Computed values

L10-ordered PtFe by PBEsol (remark: not the ground state) → V/N 13.3 Å³ per atom [experiment: volume 13.70 Å³/atom (diffraction)]
Mo₃Co₂NiSi₃ (P3m1), ε_[11̄00] = +1%, uniaxial by r2SCAN → V/N 14.2 Å³ per atom
TiAgAl (P6₃/mmc) by EAM (force field) → V/N 18.0 Å³ per atom
Rh₇Ag (Fm3̄m), (001) plane strained biaxially by -1.2% by HSE06 → V/N 13.8 Å³ per atom
LuFeGe₂ (Cmcm) by r2SCAN+rVV10 → V/N 17.0 Å³ per atom
Hg₄SSeTe₂ (I4̄), (100) plane strained biaxially by +1.6% by N12 → V/N 31.6 Å³ per atom
Cd2Sn5S7 (R3m) by PBEsol → V/N 29.4 Å³ per atom
NiPdZn₁₀ (Imm2), ε_[010] = +1.5%, uniaxial by HSE06 → V/N 14.1 Å³ per atom
hexagonal Ge₂Bi₂Te₅, (0001) plane strained biaxially by -0.8% by r2SCAN+rVV10 → V/N 30.9 Å³ per atom
Ru2Cu7Al3 (I-4m2), +3% biaxial strain in the (001) plane by PET-OMat-S (machine-learned potential) → V/N 12.8 Å³ per atom
Sr₂Ni₂SnSi₃ (Cm) by r2SCAN → V/N 19.7 Å³ per atom
BeCd3Te3S (R3m) by r2SCAN → V/N 29.1 Å³ per atom